Task: estimate the HSE06@PBE result for wurtzite CdTe [P63mc] (-0.8% biaxial strain in the (0001) plane).
Answer: computed E$_{gap}$ 1.53 eV
Experimentally, CdTe (P63mc) has a band gap of 1.47 eV (film, UV-Vis absorption).